Calculated properties

HSE06 run on Mn₃IrRhSe₈ in Cm, monoclinic, at a pressure of 1 GPa (remark: not the ground state) finished: calculated band gap = 0.00 eV
MN12-SX run on Cu₃Ge in Pm3̄m, cubic, +2.25% [001]/[110] shear strain finished: calculated band gap = 0.00 eV
r2SCAN run on Rh₈Ge in I4/mmm, tetragonal finished: calculated band gap = 0.00 eV
PBEsol run on ScSb in P6₃/mmc, hexagonal, wurtzite-type initial configuration finished: calculated band gap = 0.00 eV
HSE06 run on NbW₄Mo₅ in P4/mmm, tetragonal, ε_[001] = +2%, uniaxial finished: calculated band gap = 0.00 eV
LDA run on Pd₅PbAs in P4/mmm, tetragonal finished: calculated band gap = 0.00 eV
r2SCAN run on In₃AlP₂Sb₂ in Amm2, orthorhombic finished: calculated band gap = 0.38 eV
HSE06 run on BaCu₂SnGe in I4mm, tetragonal, biaxially strained by +1.2% in the (001) plane finished: calculated band gap = 0.00 eV
HSE06 run on chalcopyrite ZnGeP₂ in I4̄2d, tetragonal, under uniaxial strain of +3% in the [110] direction, other dimensions fixed finished: calculated band gap = 1.89 eV [measured: unstrained ZnGeP2 (I-42d): band gap 2.0 eV (single crystal, absorption edge and electroreflectance)]
B3PW91 run on Ga₂Al₄As₃Sb₃ in P3m1, trigonal finished: calculated band gap = 0.96 eV
evGW@r2SCAN run on C₁₂H₂₄N₂S₂ in P1̄, triclinic finished: calculated band gap = 5.34 eV
HSE06 run on ScTiHf₂Pd₁₂ in I4/mmm, tetragonal, ε_[100] = -0.5%, uniaxial finished: calculated band gap = 0.00 eV
DD-r2SCANH run on Na2H4GaO4Cl in P4/nmm finished: calculated band gap = 8.53 eV
PBEsol run on Cs₂ZrI₃Cl₃ in Fmm2, orthorhombic finished: calculated band gap = 1.76 eV
r2SCAN0 run on chalcopyrite CuAlSe₂ in I4̄2d, tetragonal, ε_[001] = +0.5%, uniaxial (remark: doubtful: the differences between the cells may be largely numerical noise or rounding) finished: calculated band gap = 3.27 eV [measured: unstrained CuAlSe2 (I-42d): band gap 2.67 eV (direct)]
optB88-vdW run on Nb₂WMoSe₈ in Pmm2, orthorhombic, ε_[100] = +2.25%, uniaxial finished: calculated band gap = 0.00 eV
RS-DDH run on C₃₁H₁₉N₃ in Cc, monoclinic, at a pressure of 3 GPa finished: calculated band gap = 3.72 eV
DD-RSH-CAM run on PbAs₂S₄ in R3̄m, rhombohedral finished: calculated band gap = 1.24 eV
vdW-DF3-opt2 run on Sc₂Mn₂Ga₂C in C2/m, monoclinic finished: calculated band gap = 0.00 eV
HSE06 run on SrAu₃Sn in P4/nmm, tetragonal finished: calculated band gap = 0.00 eV
HSE06 run on MgZn₄Se₂Te₃ in R3m, rhombohedral, ε_[112̄0] = +1%, uniaxial finished: calculated band gap = 1.57 eV
B3LYP run on GaAs5Se6Te3 in P3m1, +3% biaxial strain in the (0001) plane finished: calculated band gap = 1.01 eV
HSE06+D3 run on SnSSe in Cmc2₁, orthorhombic finished: calculated band gap = 1.57 eV [measured: SnSSe (alloy, P-3m1): band gap 1.59 eV (nanostructure, diffuse reflectance)]
r2SCAN run on Zn₇CuO₈ in P4/mmm, tetragonal, +2% biaxial strain in (110), no Poisson relaxation finished: calculated band gap = 0.00 eV
r2SCAN run on Sn₄Zn₂S₃Se₃ in C2/m, monoclinic, in the Pb₄Zn₂S₃Se₃ lattice finished: calculated band gap = 0.00 eV
r2SCAN run on CsRbPtH₄ in I4̄m2, tetragonal, ε_[100] = +1%, uniaxial finished: calculated band gap = 2.82 eV
LDA run on CuIn3Bi3 in Fmm2 finished: calculated band gap = 0.00 eV
rev-vdW-DF2 run on NbW₃S₃Se₅ in P3m1, trigonal, at a pressure of 2 GPa finished: calculated band gap = 0.00 eV
PBEsol run on W₃Ru₃AgAl in Pmm2, orthorhombic finished: calculated band gap = 0.00 eV
HSE06 run on PuPd₂Si₂ in I4/mmm, tetragonal, +2.4% biaxial strain in (110), no Poisson relaxation finished: calculated band gap = 0.00 eV
LDA run on rock-salt NbC, biaxially strained by +0.8% in the (110) plane finished: calculated band gap = 0.00 eV [measured: unstrained NbC (NaCl type, Fm-3m): band gap 0 eV (a metal, no gap)]
HSE03 run on CuGaOSe in P3m1, trigonal, at a pressure of 5 GPa finished: calculated band gap = 0.71 eV